r2SCAN+rVV10 run on boron phosphide (space group P6₃/mmc) finished: shear modulus (Hill average) = 49.56 GPa, Young's modulus (Hill average) = 121.2 GPa, energy relative to the P-6m2 structure = -4.30 meV/atom, Poisson's ratio (Hill average) = 0.223 [experimental value: BP (F-43m): shear modulus = 136 GPa, Young's modulus = 324 GPa, Poisson's ratio = 0.19]
PBEsol run on MgCdNF (space group P3m1) (remark: without LO-TO splitting) finished: top optical phonon = 562 cm⁻¹
HSE03 run on SbFeO2F2 (space group C2/c) finished: computed smallest direct gap = 2.056 eV, largest spin moment on one atom = 4.275 μB
r2SCAN+rVV10 run on GaB₅N₄P₂ (space group Amm2) finished: density of states within about 0.4 eV of the Fermi level = 0.111 states/eV per atom
PBEsol run on CaMg4Mn (space group P-6m2) finished: net moment = 0.65 μB per atom
r²SCAN run on antifluorite potassium hexachlorostannate(IV) finished: volume = 27.8 Å³ per atom [experimental value: volume = 27.64 Å³/atom (diffraction)]
r²SCAN run on NiBi₂HfO₆ (space group R3) finished: mean electron mass = 0.78 electron masses
rev-vdW-DF2 run on Ge₈SSe₇ (space group Pm), +1.5% (001) biaxial strain finished: hole mass (harmonic mean over directions) = 0.456 m_e, energy relative to the unstrained cell = 2.856 meV/atom, mean in-plane stress, positive in tension = 1.326 GPa